Computed values

When the (10-11) surface plane of rhombohedral AlGaO3 (No. 148) (8.1 Å film) is calculated with PBE0@PBE, the computed direct band gap is 5.382 eV. When AlGaO3 (alloy, R-3c) is measured, the band gap is 6.45 eV (film, XPS energy-loss onset).